Calculated properties

| formula | space group | system | observed | theory | remark | result |
|---|---|---|---|---|---|---|
| Hf5MoCo4 | P4/mmm | - | - | r²SCAN | - | bulk modulus B 154 GPa |
| Hf2O3 | C2/m | - | - | DFT-LDA | - | density of states N(E) averaged over approximately E_F ± 0.2 eV 0.349 states/eV per atom |
| Ta5Au7 | C2/m | - | - | MS2 | - | density of states N(E) averaged over approximately E_F ± 0.4 eV 0.697 states/eV per atom |
| RuCoPbO6 | P-31c | - | - | HSE | - | largest local spin magnetic moment μ_spin 1.252 Bohr magnetons |
| Mn4Be3S6Se | R3m | - | - | PET-OMat-S (machine-learned potential) | - | formation energy from the elements -0.7 eV atom⁻¹ |
| Fe7Ru | Fm-3m | - | - | r²SCAN | - | formation energy from the elements 0.1 eV atom⁻¹ |
| MnCoHfSi2 | I-4m2 | - | - | r²SCAN | - | wavenumber of the lowest-lying optical phonon at the Brillouin zone centre (negative if imaginary) 115.2 cm-1 |
| CdAl2Te4 | P-42m | - | - | r2SCAN+rVV10 | doubtful: it includes the strain energy of another functional's geometry | formation energy from the elements -0.5 eV atom⁻¹ |
| Al6N5As | R3 | +0.5% (0001) biaxial strain | - | DD-RSH-CAM | - | computed energy band gap 3.4 eV |
| α-IrSn4 | - | - | IrSn4 (I41/acd): volume 22.66 Å³/atom (diffraction) | r²SCAN | - | cell volume per atom 23 Å3/atom |
| chalcopyrite AgInSe2 | I-42d | uniaxial ε_[001] = +2.4%, ε_⊥ = 0 | - | rSCAN | - | total energy per atom referenced to zero strain 2.982 meV per atom; longitudinal stress in uniaxial tension (+) or compression (−) 1.440 GPa |
| Fe4CoGa5 | P4/mmm | +2% (001) biaxial strain | - | GGA-PBEsol | - | density of states N(E) averaged over approximately E_F ± 0.2 eV 0.974 states/eV per atom; spin polarisation of the electronic states near the Fermi level -66.77 %; largest local spin magnetic moment μ_spin 0.818 Bohr magnetons; total energy per atom referenced to zero strain 6.466 meV per atom; mean biaxial stress (tension positive) 4.587 GPa |
| Ti4MnCu | P4/mmm | - | - | PET-OMat-S (machine-learned potential) | - | bulk modulus B 127 GPa |
| K2ZnSnSe4 | I-42m | - | - | GGA-PBEsol | - | total (electronic + ionic) dielectric constant 10 |
| In2Zr2Se3S3 | Pm | +3% biaxial strain in the (001) plane | - | GGA-PBEsol | - | density of states N(E) averaged over approximately E_F ± 0.2 eV 0.616 states/eV per atom; total energy per atom referenced to zero strain 6.365 meV per atom; mean biaxial stress (tension positive) 1.286 GPa |
| BaTaIrO6 | P312 | - | - | r²SCAN | - | wavenumber of the lowest-lying optical phonon at the Brillouin zone centre (negative if imaginary) -367.9 cm-1 |
| C12H10P2Te2 | P1 | 4 GPa | - | r2SCAN+D3(BJ) | - | electron effective mass m* 2.05 m0 |
| SrMnF6 | P312 | - | - | MACE-MPA-0 (machine-learned potential) | - | wavenumber of the lowest-lying optical phonon at the Brillouin zone centre (negative if imaginary) 46.31 cm-1 |
| SiO2 | I41/amd | +1% uniaxial strain along [100] | unstrained SiO2 (P3221): volume 12.55 Å³/atom (diffraction) | r²SCAN | - | cell volume per atom 20 Å3/atom |
| Sn2Pb2SSe3 | P3m1 | 4.5 GPa | - | r²SCAN | - | (V − V_0)/V_0 -10.20 % |
| VSiP | P4/nmm | lattice fixed to that of TaSiP | - | SevenNet-l3i5 (machine-learned potential) | - | VRH shear modulus G 55.51 GPa; Hill-averaged Young's modulus 147.8 GPa; single-crystal elastic constant C11 213.7 GPa; single-crystal elastic constant C12 150.7 GPa; single-crystal elastic constant C13 86.86 GPa; single-crystal elastic constant C33 242.6 GPa |
| Ti7Fe4Co2 | C2/m | 12 GPa | - | BEEF-vdW | - | density of states N(E) averaged over approximately E_F ± 0.4 eV 1.162 states/eV per atom; spin polarisation of the electronic states near the Fermi level -9.99 %; largest local spin magnetic moment μ_spin 0.711 Bohr magnetons |
| Ge4P5N3 | R3 | - | - | DFT-LDA | - | density of states N(E) averaged over approximately E_F ± 0.4 eV 0.222 states/eV per atom |
| antifluorite K2O | - | - | - | r²SCAN | - | isotropic Poisson ratio (VRH) 0.302; longitudinal sound speed in the polycrystalline material 4.638 km/s; polycrystalline shear wave velocity 2.470 km/s; Debye temperature Θ_D from the average sound velocity 295.6 K |